ordered GeS₀.₂₅Se₀.₅Te₀.₂₅ (Pm, no. 6), +3.6% uniaxial strain along [100], other dimensions held / rev-vdW-DF2 / strain energy: 2.964 meV atom⁻¹ / axial stress under uniaxial loading (tensile positive): 1.114 GPa
h-BN (P6₃/mmc, no. 194), -1.5% uniaxial strain along [1-100] / PBE0@PBE / theoretical minimum direct energy gap: 5.629 eV [experiment: BN (hexagonal (layered), P63/mmc): smallest direct gap = 6.42 eV (film, 300 K, photocurrent excitation spectroscopy)]
ordered Sn₀.₅Ge₀.₂₅Si₀.₂₅ (R3m, no. 160) / GGA-PBEsol / E_form: 0.17 eV/atom
Sn5Ge7 (C2), +3% biaxial strain in the (010) plane, other dimensions held / r²SCAN / ⟨d_NN⟩: 2.623 Å / minimum distance from Sn to its nearest neighbors: 2.697 Å / maximum first-shell Sn–neighbour separation r_max: 2.929 Å
Ca₃AsBr₃ (Pm-3m, no. 221), on the lattice of Ca3AsCl3 / GGA-PBEsol / bulk modulus K: 54 GPa
ordered Ba₀.₅Sr₀.₅RuO₃ (Imm2, no. 44), +2% biaxial strain in the (001) plane, other dimensions held / HSE / theoretical electronic band gap: 0.00 eV
RuSe₂ (Pnnm, no. 58) / GGA-PBEsol (remark: without LO-TO splitting) / highest-frequency Γ mode without LO–TO splitting: 289 1/cm
ordered In₀.₅Al₀.₅As₀.₅Sb₀.₂₅P₀.₂₅ (Pm, no. 6), +2% biaxial strain in the (100) plane, other dimensions held / HSE / theoretical minimum direct energy gap: 0.867 eV
YTl₃ (Pm-3m, no. 221), on the lattice of YIn3 / GGA-PBEsol / electronic density of states near the Fermi level (within about 0.2 eV): 0.422 states/eV per atom / direction-averaged Drude plasma frequency: 6.646 eV / product of resistivity and electron mean free path, averaged over directions: 11.06 10⁻¹⁶ Ω m²
Ti₄WC₅ (R-3m, no. 166), +2% uniaxial strain along [0001] / GGA-PBEsol / a-axis lattice constant: 3.023 Å / cell length c: 38.12 Å / ρ_calc: 7.187 g/cm³ / ⟨d_NN⟩: 2.151 Å / minimum distance from Ti to its nearest neighbors: 2.142 Å / maximum first-shell Ti–neighbour separation r_max: 2.172 Å
LaMnPb₂ (I4/mmm, no. 139) / GGA-PBE (remark: not the ground state) / magnetic moment: 0.97 μB per atom
TiCo (Pm-3m, no. 221), -0.75% biaxial strain in the (001) plane / MEAM (force field) / mean atomic volume: 12.4 Å^3/atom
CdSnPBi (R3m, no. 160), on the lattice of CdSnPSb / GGA-PBEsol (remark: doubtful) / electronic density of states near the Fermi level (within about 0.2 eV): 0.056 states/eV per atom
Ag₂Cu₃InSn₂ (Pm, no. 6), at 3 GPa / PBE+D3 / mean atomic volume: 17.4 Å^3/atom
Mg₄HfSnO₈ (C2/m, no. 12) / GGA-PBEsol / electron effective mass m*: 0.36 m0
YCd₄SbO₄ (P4/mmm, no. 123) / PET-OMat-S (machine-learned potential) / Hill shear modulus: 27.63 GPa / E_VRH: 73.88 GPa / elastic stiffness constant C11: 117.7 GPa / elastic stiffness constant C12: 78.96 GPa / elastic stiffness constant C13: 49.04 GPa / elastic stiffness constant C33: 100.6 GPa
ordered Zr₀.₅Ti₀.₅Si (Cmmm, no. 65) / PW91 / electronic density of states near the Fermi level (within about 0.2 eV): 0.561 states/eV per atom
ordered In₀.₂₅Ga₀.₇₅Se₀.₇₅S₀.₂₅ (P3m1, no. 156), +1.6% biaxial strain in the (0001) plane, other dimensions held / LDA / strain energy: 4.471 meV atom⁻¹ / average in-plane normal stress (+ tensile, − compressive): 1.805 GPa
brownmillerite Sr₂In₂O₅, -3% uniaxial strain along [001] / SevenNet-l3i5 (machine-learned potential) / strain energy: 5.489 meV atom⁻¹ / axial stress under uniaxial loading (tensile positive): -3.562 GPa
HfCd₂ (P6₃/mmc, no. 194), +1% biaxial strain in the (0001) plane / GGA-PBEsol / strain perpendicular to the (0001) plane: -0.732 %
PdCoOS (R3m, no. 160), -1% biaxial strain in the (11-20) plane / GGA-PBEsol / strain perpendicular to the (11-20) plane: 1.096 %
Pd₃Zn₃Al₂ (Pmm2, no. 25) / GGA-PBEsol / Fermi-level density of states: 0.296 states/eV per atom
tetragonal HfO₂, +3% biaxial strain in the (001) plane, other dimensions held / rSCAN / theoretical minimum direct energy gap: 4.838 eV [experiment: unstrained HfO2 (phase not stated): smallest direct gap = 5.9 eV]
Sc2In2Al3N7 (Cm) / GGA-PBEsol / reciprocal of the direction-averaged inverse hole effective mass: 0.522 m0
HfSi₅N₈ (R-3m, no. 166), on the lattice of GeSi5N8 / GGA-PBEsol / static dielectric constant κ: 19.1
Pd2Cu3 (P4/mmm) / GGA-PBE (remark: doubtful) / electronic density of states near the Fermi level (within about 0.2 eV): 0.396 states/eV per atom
ZrSe₂ (Pca2₁, no. 29) / r2SCAN+rVV10 (remark: doubtful: it includes the strain energy of another functional's geometry) / relative energy vs. the P21/c polymorph: 37.42 meV atom⁻¹
LuCo3B2 (P6/mmm) / LAK / electronic density of states near the Fermi level (within about 0.2 eV): 0.549 states/eV per atom
ordered Ge₀.₂Si₀.₈ (C2/m, no. 12), +3% uniaxial strain along [010], other dimensions held / GFN1-xTB (tight binding) / reciprocal of the direction-averaged inverse hole effective mass: 0.277 m0 / strain energy: 8.655 meV atom⁻¹ / axial stress under uniaxial loading (tensile positive): 3.962 GPa
ZrTe₅ (Cmcm, no. 63) / PET-OMat-S+D3(BJ) (machine-learned potential) / mean atomic volume: 32.0 Å^3/atom
TiNbMo₂ (Fm-3m, no. 225) / r²SCAN / bulk modulus K: 200 GPa
ZrTiV2O8 (C222) / r²SCAN / electronic density of states near the Fermi level (within about 0.4 eV): 0.401 states/eV per atom / DOS spin polarization near E_F: 99.47 % / largest atomic spin magnetic moment: 1.045 μB